Simulation summary

When MgCd3S3Se (Pmmm) is calculated with optB88-vdW, the density of states within about 0.2 eV of the Fermi level is 0.115 states/eV per atom.
We ran r2SCAN on Be3N2 (beryllium nitride) (P63/mmc) ((0001)-plane biaxial strain: +1.5%) and found that its volume is 7 Å³ per atom. Experimentally, unstrained Be3N2 (Ia-3) has a volume of 6.75 Å³/atom (diffraction).
We ran r2SCAN on CrRh4 (I4/m) ((001)-plane biaxial strain: -3%) and found that its strain normal to the (001) plane is 2.885 %.
When Ca4NiCo3 (Pmm2) is calculated with r2SCAN, the theoretical band gap is 0.0 eV.